First-principles data

1. zinc-blende BeS (F-43m), -1% equibiaxial strain in (111): GAM volume per atom 14.6 A^3/atom
2. Al8NP7 (P-4m2), at 3 GPa: r²SCAN volume per atom 18.3 A^3/atom
3. NiGe (P2_13): MVS (remark: doubtful: the average over energy may be far from the value at the Fermi level itself, and can even change the other way) mean density of states in a window of roughly ±0.2 eV centred on EF 0.391 states/eV per atom
4. Cs2RbWCl6 (Fm-3m): PBEsol (remark: without LO-TO splitting) highest-frequency Γ mode without LO–TO splitting 334 1/cm
5. Mg4ZnSe5 (R-3m): AM05 formation enthalpy -1.04 eV atom⁻¹
6. Hf3S5Se (R3): rVV10 elastic constant C13 10.71 GPa, elastic constant C33 41.64 GPa, elastic constant C44 9.97 GPa, Poisson's ratio (Voigt–Reuss–Hill average) 0.235
7. HfTi2SnC4 (P3m1): SevenNet-0 (machine-learned potential) K0 137 GPa
8. TiNb2Mo3 (Amm2): HSE06 formation enthalpy -0.05 eV atom⁻¹
9. NH4Br (Imm2): r²SCAN (remark: doubtful: two programs disagree under PBEsol; without LO-TO splitting) highest-frequency Γ mode without LO–TO splitting 3444 1/cm; vs lab value: NH4Br (phase II, disordered cubic (CsCl type), P-43m): highest zone-centre phonon = 3135 cm⁻¹ (single crystal, 300 K, F2 N-H stretch (nu3), highest Raman-active fundamental, Raman scattering)
10. CaCu4P2 (R-3m): LDA (remark: doubtful: it includes the strain energy of another functional's geometry) formation enthalpy -0.46 eV atom⁻¹
11. LaSF (R-3m): CAM-B3LYP calculated min. direct gap 7.059 eV; vs lab value: LaSF (P4/nmm): band gap = 2.8 eV (optical absorption edge)
12. ZnTiF6 (Fm-3m), +3% equibiaxial strain in (001): HSE06 calculated E_gap 6.66 eV
13. CdHfN2 (R-3m): r²SCAN+SOC formation enthalpy -0.95 eV atom⁻¹
14. In7P2As5 (R3m): HISS calculated E_gap 1.05 eV
15. low cristobalite (SiO2), +3% strain along [001], no Poisson relaxation: HSE06 average nearest-neighbor distance ⟨dNN⟩ 1.608 Å, smallest first-neighbour distance of oxygen 1.608 Å, d_max from O to its first coordination shell 1.609 Å
16. BSe (R-3m): GW (G0W0@r²SCAN) (remark: doubtful: the cell may not be fully relaxed) calculated min. direct gap 4.177 eV
17. AuIrS2 (R-3m), -1% uniaxial deformation along [0001]: PBEsol volume per atom 18.8 A^3/atom
18. AgBiSTe (R3m), cell parameters taken from NaBiSTe: PBEsol (remark: doubtful) static dielectric constant ε0 56.6
19. LaYCN2O2 (P3m1): PBEsol static dielectric constant ε0 12.8
20. Zr4AsO2S (P-6m2): PBEsol elastic constant C33 258.4 GPa, elastic constant C44 97.06 GPa, Poisson's ratio (Voigt–Reuss–Hill average) 0.341, longitudinal sound velocity vl (polycrystalline) 5.931 km s⁻¹, aggregate shear-wave velocity VS 2.916 km s⁻¹, θD^el 395.7 K
21. wurtzite GaN (P63mc), -1.2% uniaxial strain along [1-100]: HSE06+BSE 589 nm refractive index with excitonic contributions included 2.452; vs lab value: unstrained GaN (P63mc): refractive index = 2.6 (near the band-gap wavelength)
22. Al2Si2O7 (C2/m): PBEsol volume per atom 9.8 A^3/atom
23. BaGa2O4 (Ama2): PBEsol aggregate shear-wave velocity VS 2.454 km s⁻¹, θD^el 327.8 K
24. Ti2AgAl3 (Cmmm), -0.75% equibiaxial strain in (010): PBEsol mean density of states in a window of roughly ±0.2 eV centred on EF 0.488 states/eV per atom, total energy per atom referenced to zero strain 1.172 meV/atom, average in-plane normal stress (+ tensile, − compressive) -1.641 GPa
25. LiGeTaO5 (C2/c): HSE06 calculated E_gap 5.16 eV
26. BaCaAg4S4 (C2/m): DD-RSH-CAM calculated min. direct gap 2.127 eV
27. MgYPdAg (F-43m): sX-LDA calculated E_gap 0.00 eV
28. YZnGa (P6_3mc): HSE06 (remark: without LO-TO splitting) highest-frequency Γ mode without LO–TO splitting 213 1/cm
29. CdZn4S5 (R3m): r²SCAN (remark: without LO-TO splitting) highest-frequency Γ mode without LO–TO splitting 346 1/cm
30. ZnSc4C2S (P-6m2): vdW-DF-cx mean density of states in a window of roughly ±0.2 eV centred on EF 0.783 states/eV per atom
31. TiHf3S5Se3 (P3m1): rVV10 elastic constant C44 6.64 GPa, Poisson's ratio (Voigt–Reuss–Hill average) 0.270
32. Ta2Mo3 (I4/mmm): EAM (force field) shear modulus (VRH average) 94.96 GPa, Young's modulus (Voigt–Reuss–Hill average) 250.2 GPa, elastic constant C11 339.2 GPa, elastic constant C12 172.6 GPa, elastic constant C13 170.8 GPa, elastic constant C33 349.7 GPa